DFT results

Crystal; Symmetry; Case; expt.; Functional; Remark; top zone-centre optical mode [cm-1]
tetragonal In3PSb2; I-4m2, #119; biaxially strained by +1.5% in the (001) plane; -; PET-MAD-S 1.6 (machine-learned potential); without LO-TO splitting; 268
cubic B4AsN3; P-43m, #215; -; -; GFN1-xTB (tight binding); without LO-TO splitting; 1086
rhombohedral ordered AlAs0.5Sb0.5; R3m, #160; -; -; PBE; without LO-TO splitting; 345
hexagonal delafossite CuScO2; -; -; -; r2SCAN; without LO-TO splitting; 746
lonsdaleite Ge; -; biaxially strained by -1.6% in the (10-10) plane; unstrained Ge (4-layer polytype, P63/mmc): highest zone-centre phonon 299 cm⁻¹ (powder, Raman); LDA; "doubtful: the k-mesh, or the interpolation on it, may be too coarse; without LO-TO splitting"; 302
monoclinic ordered AlP0.75As0.25; Cm, #8; -; -; GFN1-xTB (tight binding); without LO-TO splitting; 395
Ge2N2O; Imm2; -; -; PBEsol; without LO-TO splitting; 874
orthorhombic Li3InS2; Cmme, #67; -; -; SevenNet-l3i5 (machine-learned potential); without LO-TO splitting; 522
monoclinic InSc5N6; P2/m, #10; -; -; MACE-MPA-0 (machine-learned potential); without LO-TO splitting; 626
cubic Mg3Sb2P4; P-43m, #215; biaxially strained by +3.6% in the (001) plane; -; PBE; without LO-TO splitting; 330
tetragonal ordered Ga0.25Al0.75N; P-4m2, #115; biaxially strained by -1.2% in the (110) plane; -; PBEsol; without LO-TO splitting; 818
zinc-blende CdSe; -; biaxially strained by +1.5% in the (111) plane; unstrained CdSe (zincblende, F-43m): zone-centre TO phonon 169 cm⁻¹ (300 K); PBEsol; without LO-TO splitting; 164